Calculated properties

crystal  space group  case  theory  remark  result  observed
Cu₂SiO₃  Cmc2₁  -  PBEsol  -  static relative permittivity 8.4  -
PtCoO2  R-3m  +4.5% biaxial strain in the (0001) plane  PBEsol  -  mean atomic volume 10.8 Å^3/atom  -
beryllium zinc sulfide (BeZnS₂)  P3m1  -  PET-OMAD-S (machine-learned potential)  without LO-TO splitting  highest-frequency Γ mode without LO–TO splitting 569 cm^-1  -
InGaN2  P3m1  -1.2% biaxial strain in the (0001) plane  PBEsol  -  elastic stiffness constant C13 99.72 GPa; elastic stiffness constant C33 332.4 GPa; elastic stiffness constant C44 57.83 GPa; strain energy 4.167 meV/atom; ⟨σ∥⟩ (tension positive) -3.771 GPa; Poisson's ratio (Hill) 0.311  -
ZnGeN₂  R3̄m  biaxial ε∥ = -1%, (0001) plane  PBEsol  -  elastic stiffness constant C33 444.3 GPa; elastic stiffness constant C44 58.36 GPa; strain energy 3.667 meV/atom; ⟨σ∥⟩ (tension positive) -5.538 GPa; Poisson's ratio (Hill) 0.297; polycrystalline longitudinal elastic wave velocity vl 7.155 km/s  -
ordered Na₀.₂₅Li₀.₇₅H  Pm3̄m  -  PBE  -  mean atomic volume 9.8 Å^3/atom  -
ordered ZnS₀.₅Se₀.₅  P3m1  biaxial ε∥ = -1.5%, (0001) plane  PBEsol  -  mean atomic volume 20.3 Å^3/atom  -
lithium copper antimonide (Li₂CuSb)  F4̄3m  ε_[111] = -2%, uniaxial  PBEsol  -  lowest optical-branch frequency at the BZ center (negative for an imaginary mode) 130.4 cm^-1; orientation-averaged phonon thermal conductivity at room temperature 4.533 W m-1 K-1; 300 K lattice thermal conductivity (LTC) transverse to the c axis 4.243 W m-1 K-1; c-axis phonon thermal conductivity κph at room temperature 5.113 W m-1 K-1; isotopically pure lattice thermal conductivity κ_pure at room temperature, averaged over x, y and z 4.573 W m-1 K-1  -
perovskite KTaO₃  -  biaxial ε∥ = -1.2%, (001) plane  r2SCAN  -  strain energy 6.496 meV/atom; ⟨σ∥⟩ (tension positive) -6.636 GPa  -
Rh-Cu-In compound RhCuIn₂  P4/mmm  -  PBEsol  without LO-TO splitting  highest-frequency Γ mode without LO–TO splitting 178 cm^-1  -
KTcS4  I41/a  -  r2SCAN  -  effective mass of electrons 1.16 m_e  -
cesium lead chloride (Cs₂PbCl₆)  Fm3̄m  biaxial ε∥ = -2.4%, (001) plane  PBEsol  -  volumetric mass density 4.135 g/cm³; avg. NN distance rNN 2.771 angstrom; d_min(Cs–first shell) 3.597 angstrom; longest Cs bond length in the first coordination shell 3.682 angstrom; lattice strain perpendicular to the (001) planes 2.238 %  -
titanium zirconium vanadium carbide (TiZrVC₂)  R3m  -  PBEsol  without LO-TO splitting  highest-frequency Γ mode without LO–TO splitting 659 cm^-1  -
MgZn2O3  I-4m2  +4.5% uniaxial strain along [001]  PBE+D3(BJ)  -  theoretical minimum direct band gap 1.514 eV  MgZn2O3 (alloy, P63mc): band gap 3.99 eV (film, optical transmission)
InAlN2  R-3m  -  PBE  -  harmonic mean of the directional hole effective masses 0.691 m_e  -
tantalum vanadium nitride (TaVN)  P3m1  cell parameters taken from TaVC  PBEsol  -  ρλ figure of merit for basal-plane transport 10.26 10⁻¹⁶ Ω m²; ρλ product along [001] 9.742 10⁻¹⁶ Ω m²  -
cristobalite-type BAsO₄  -  at a pressure of 9 GPa  MS2  -  mean atomic volume 10.0 Å^3/atom  BAsO4 (I-4) at ambient pressure: volume 11.26 Å³/atom (diffraction)
In  Cmce  -  PBEsol  -  DOS within ~0.4 eV of EF 0.296 states/eV per atom; maximum zone-centre phonon frequency ω_max of the modelled cell 158.9 cm^-1  -
zinc-blende ZnO  -  -  LDA  -  formation energy per atom -1.70 eV per atom  ZnO (wurtzite, P63mc): formation enthalpy -83.17 kcal/mol
strontium gallium tin hydride (SrGaSnH)  P3m1  ε_[0001] = +1.5%, uniaxial  PBEsol  -  polycrystalline transverse sound velocity 2.466 km/s; Debye characteristic temperature from elastic data 291.3 K  -
B4 MgS  -  -  PBEsol  -  elastic stiffness constant C33 77.51 GPa; elastic stiffness constant C44 17.67 GPa; Poisson's ratio (Hill) 0.362; polycrystalline longitudinal elastic wave velocity vl 6.277 km/s; polycrystalline transverse sound velocity 2.922 km/s; Debye characteristic temperature from elastic data 346.9 K  -
HfTiCN  P3m1  -  PET-OMAD-S (machine-learned potential)  -  formation energy per atom -0.86 eV per atom  -
anatase TiO₂  -  -  PET-OMat-S+D3(BJ) (machine-learned potential)  -  orientation-averaged phonon thermal conductivity at room temperature 8.805 W m-1 K-1; 300 K lattice thermal conductivity (LTC) transverse to the c axis 10.66 W m-1 K-1; c-axis phonon thermal conductivity κph at room temperature 5.086 W m-1 K-1; isotopically pure lattice thermal conductivity κ_pure at room temperature, averaged over x, y and z 8.830 W m-1 K-1  TiO2 (I41/amd): thermal conductivity 13.9 W/(m K) (film, 345 nm, in the basal plane, 295 K, beam-offset time-domain thermoreflectance), thermal conductivity 4.3 W/(m K) (film, 345 nm, along c, 295 K, time-domain thermoreflectance); TiO2 (anatase, I41/amd): thermal conductivity 5.7 W/(m K) (300 nm polycrystalline sputtered film, through-thickness, electrical conductivity below 3 S/m, pulsed light heating thermoreflectance)
titanium carbide (TiC₂)  P6/mmm  cell parameters taken from TiB₂  PBEsol  -  DOS within ~0.2 eV of EF 0.402 states/eV per atom; average Fermi velocity 6.586 10⁵ m/s  -